Calculated properties

1. hexagonal Rh (rhodium metal) [P6_3/mmc], -2% isotropic strain within the (0001) plane: GGA-PBEsol resistivity at 300 K 6 μΩ cm [experiment: unstrained Rh (Fm-3m): resistivity 4.33 μΩ cm (273 K)]
2. NiAgTe [F-43m]: r²SCAN resistivity at 300 K 21 μΩ cm
3. hexagonal Ca3IrAl3Si2 [P-62m]: r²SCAN resistivity at 300 K 55 μΩ cm
4. Ba2MgPd [R3m]: r²SCAN resistivity at 300 K 51 μΩ cm
5. Sc2Rh3In2 [R-3m]: r²SCAN resistivity at 300 K 14 μΩ cm
6. rhombohedral TaTiCN [R3m]: r²SCAN resistivity at 300 K 18 μΩ cm
7. tetragonal ZrWGe2Si2 [P4mm]: GGA-PBEsol resistivity at 300 K 24 μΩ cm
8. tetragonal Mg2NbAg3 [P4/mmm]: r²SCAN resistivity at 300 K 12 μΩ cm
9. tetragonal YPtP2 [I-4m2]: r²SCAN resistivity at 300 K 30 μΩ cm
10. tetragonal SrMg2PtCd [I4mm]: GGA-PBEsol resistivity at 300 K 15 μΩ cm
11. orthorhombic Zr3Ga [Pmmn]: r²SCAN resistivity at 300 K 118 μΩ cm
12. tetragonal MoPdZn2 [P4/mmm]: r²SCAN resistivity at 300 K 15 μΩ cm
13. rhombohedral SrNiCuSi [R3m], lattice fixed to that of SrNiCuGa: r²SCAN resistivity at 300 K 16 μΩ cm
14. tetragonal IrCu [P4mm]: GGA-PBEsol resistivity at 300 K 17 μΩ cm
15. orthorhombic Nb3VCN2 [Immm]: GGA-PBEsol resistivity at 300 K 36 μΩ cm
16. CaRu2Sb2 [I4/mmm]: GGA-PBEsol resistivity at 300 K 24 μΩ cm
17. orthorhombic RuRh3 [Pmmm]: r²SCAN resistivity at 300 K 8 μΩ cm
18. L10 PtPd: r²SCAN resistivity at 300 K 10 μΩ cm
19. hexagonal LaCu2Ag3 [P6/mmm]: GGA-PBEsol resistivity at 300 K 26 μΩ cm
20. Zr2PdPtCu2In2 [P-4m2]: GGA-PBEsol resistivity at 300 K 48 μΩ cm
21. trigonal CaIn2Sn2 [P-3m1]: GGA-PBEsol resistivity at 300 K 42 μΩ cm
22. tetragonal TiZn2Ge [P4/mmm]: GGA-PBEsol resistivity at 300 K 9 μΩ cm
23. fluorite-type LuH2 [Fm-3m]: GGA-PBEsol resistivity at 300 K 12 μΩ cm [experiment: resistivity 9.3 μΩ cm (cubic fluorite, 295 K, four-probe resistivity)]
24. tetragonal LaPtZnAl2 [I4mm], lattice fixed to that of SrPtZnAl2: r²SCAN resistivity at 300 K 24 μΩ cm